Crystal, Symmetry, Case, Functional, Remark, Result, measured
Br6 Sn1 Ti1, Fm3̄m, -, LDA, doubtful, hole effective mass (harmonic mean over directions) 0.299 m₀, -
NaHf2N3, P-3m1, -, HSE06, doubtful, hole effective mass (harmonic mean over directions) 0.452 m₀, -
Na2 Se2 Sr1, P3̄m1, "(112̄0)-plane biaxial strain: +2%, cell clamped out of plane", PBEsol+D3(BJ), -, hole effective mass (harmonic mean over directions) 0.617 m₀; elastic strain energy 5.124 meV atom⁻¹; average in-plane stress (tensile positive) 1.589 GPa, -
MgSb4O8, P-1, -, r2SCAN, -, hole effective mass (harmonic mean over directions) 1.558 m₀; median photon energy hν for optical transitions 5.791 eV, -
Bi2 Mg1 O4, C2/m, under 1.5 GPa pressure, GAM, -, hole effective mass (harmonic mean over directions) 0.983 m₀, -
As4 B5 P1, R3m, -, GFN1-xTB (tight binding), -, hole effective mass (harmonic mean over directions) 0.206 m₀, -
C1 F1 N1, Imm2, -, LDA, doubtful, hole effective mass (harmonic mean over directions) 3.147 m₀, -
Ag2 Rb2 Se4 Ti1, C222, -, r2SCAN, -, hole effective mass (harmonic mean over directions) 0.726 m₀; median photon energy hν for optical transitions 4.957 eV, -
Cl1 Ge1 H3, Cmc2₁, under 1 GPa pressure, GLLB-SC, doubtful, hole effective mass (harmonic mean over directions) 1.462 m₀, -
C₄H₅BrClN₃, P1̄, under 0.5 GPa pressure, PBEsol+D3(BJ), doubtful, hole effective mass (harmonic mean over directions) 1.590 m₀, -
Cd1 O3 Sn2, Pmn2₁, in the Sn₂MgO₃ lattice, LDA, -, hole effective mass (harmonic mean over directions) 0.323 m₀, -
Cu1 Mn1 O2, P1̄, "ε_[100] = +2%, uniaxial", r2SCAN, -, hole effective mass (harmonic mean over directions) 2.256 m₀; maximum local spin moment 3.718 Bohr magnetons; elastic strain energy 2.790 meV atom⁻¹; uniaxial stress (tension positive) 4.168 GPa, "unstrained Cu1 Mn1 O2 (triclinic low-temperature crednerite (C-1 setting), P-1): ordered moment 3.03 μB (for Mn, 4 K, neutron powder diffraction)"
Ba1 Cd1 Ge1 S4, P2₁/m, -, WC+SOC, -, hole effective mass (harmonic mean over directions) 0.847 m₀, -
Rb3KCu2Sb2, Pm, -, AM05, -, hole effective mass (harmonic mean over directions) 1.768 m₀, -
CH₇N₇O₄, Pc, (001) plane strained biaxially by -2%, r²SCAN+D4, doubtful, hole effective mass (harmonic mean over directions) 4.215 m₀, -
Ag6TeO6, R-3, -, r2SCAN, -, hole effective mass (harmonic mean over directions) 1.426 m₀, -